Simulation summary

monoclinic Al5 Co1 Cu1 Ir1 Ti2 (Pm) by SevenNet-0 (machine-learned potential) → atomic volume 14 Å^3/atom
tetragonal ordered Si0.25Ge0.75 (P-4m2) by PBEsol+SOC → atomic volume 22 Å^3/atom
rock-salt AlN, +2% uniaxial deformation along [111] by revTPSS → atomic volume 8 Å^3/atom [measured: unstrained AlN (P63mc): volume 10.43 Å³/atom (diffraction)]
rhombohedral C (R-3m), relaxed from R-3m polymorph 1 by LDA → atomic volume 9 Å^3/atom [measured: C (Fd-3m): volume 5.67 Å³/atom (303 K, diffraction)]
orthorhombic ordered In0.5Ga0.5As0.5Sb0.5 (Pmm2), -2.25% uniaxial deformation along [010] by BLYP → atomic volume 32 Å^3/atom
orthorhombic ordered Zr0.25Hf0.75O2 (Cmmm) by PBE → atomic volume 13 Å^3/atom
orthorhombic Al3 B5 N8 (Amm2), at 4 GPa by r²SCAN+D3(BJ) → atomic volume 10 Å^3/atom
trigonal S1 Se1 Zr1 (P3m1) by LDA → atomic volume 22 Å^3/atom